First-principles data

1. HgSO4 (space group Pmn21), on the lattice of CdSO4: HSE03 theoretical Eg 3.13 eV; vs expt.: unstrained HgSO4 (Pmn21): band gap = 4.13 eV (298 K, UV-Vis-NIR transmittance)
2. Nb2ZrHfO8 (space group Pm), constrained to the HfZrTi2O8 lattice: PBEsol theoretical Eg 0.00 eV
3. PbFe3 (space group Fm-3m): PBE magnetization M 1.65 μ_B/atom
4. V5ZrCN5 (space group P3m1): PET-MAD-S 1.6 (machine-learned potential) heat of formation -1.13 eV/atom
5. AlCr2VO6 (space group R3): PBE (remark: not the ground state; doubtful: the gap is so narrow that the bands may be inverted) electron effective mass 3.18 m_e
6. Al2InN3 (space group Cm): PBE average volume per atom 12.3 Å3/atom
7. InS (space group P6_3/mmc), under an applied pressure of 1.5 GPa: PBE+D3(BJ) average volume per atom 26.0 Å3/atom; vs expt.: InS (Pnnm) at ambient pressure: volume = 23.29 Å³/atom (diffraction)
8. K2AuAs (space group Cmcm), +2% biaxial strain in the (001) plane, other dimensions held: GLLB-SC (remark: doubtful) direction-averaged hole mass mh (harmonic mean) 1.948 m_e
9. FeMnAs2O6 (space group Cm): MACE-MPA-0 (machine-learned potential) average volume per atom 13.7 Å3/atom
10. Zr2BaSrO6 (space group P4/mmm): PBEsol average volume per atom 14.4 Å3/atom
11. TaWCrC (space group P-3m1), P-3m1 order with 17% unlike pairs: WC (remark: doubtful: it includes the strain energy of another functional's geometry) relative energy vs. the P-3m1 ordering with 0% heteroatomic pairs -5.417 meV atom⁻¹
12. PtCu4Al2 (space group R3m): PET-OMAD-S (machine-learned potential) average volume per atom 13.1 Å3/atom
13. TiO (space group P-62m): PBE heat of formation -2.63 eV/atom; vs expt.: TiO (cubic, Fm-3m): formation enthalpy = -519 kJ/mol, or -2.69 eV/atom (298 K)
14. ReW3S8 (space group P-6m2), under an applied pressure of 1.5 GPa: LDA D(E) averaged from about 0.4 eV below to about 0.4 eV above EF 0.247 states/eV per atom
15. AgAu5 (space group P2/m), (001) plane strained biaxially by -1.2%: PBE cell length a 5.002 Å, b-axis length 2.924 Å, unit-cell edge length c 7.288 Å, mass per unit volume 17.02 g cm⁻³, avg. NN distance rNN 2.896 Å, smallest first-neighbour distance of silver 2.897 Å
16. GaMg4Sb (space group R-3m): PET-MAD-S 1.6 (machine-learned potential) lowest optical-branch frequency at the BZ center (negative for an imaginary mode) 73.10 1/cm
17. KRb2AsF6 (space group Fm-3m), under +0.75% shear between [001] and [110]: PBEsol theoretical lowest direct band-gap energy E_dir 4.482 eV
18. Hg2NBr (space group R3m), under an applied pressure of 8 GPa: PET-OMat-S+D3(BJ) (machine-learned potential) (remark: without LO-TO splitting) top zone-centre optical mode 464 1/cm
19. MoSSe, sheet: HSEsol (remark: doubtful) electron affinity (EA) 3.78 eV
20. Ga2InPAs2 (space group Imm2), (001) plane strained biaxially by -1%: PBEsol average volume per atom 23.3 Å3/atom
21. rock salt MgS, under an applied pressure of 2.5 GPa: PBEsol+D3(BJ)-ATM average volume per atom 16.4 Å3/atom; vs expt.: MgS (Fm-3m) at ambient pressure: volume = 17.61 Å³/atom (diffraction)
22. Y2O3 (space group Ia-3), on the lattice of In2O3: r2SCAN electron effective mass 0.62 m_e
23. MoNbSSe3 (space group P3m1): rSCAN (remark: doubtful: it includes the strain energy of another functional's geometry) heat of formation -0.89 eV/atom
24. NiPd (space group P-6m2), (10-10) plane strained biaxially by +0.75%: PBEsol D(E) averaged from about 0.2 eV below to about 0.2 eV above EF 1.958 states/eV per atom, average vF 2.178 10⁵ m/s, DOS spin polarization near EF -81.48 %, largest atomic spin magnetic moment 0.853 μ_B, E(ε) − E(0) 1.312 meV atom⁻¹, ⟨σ∥⟩ (tension positive) 2.163 GPa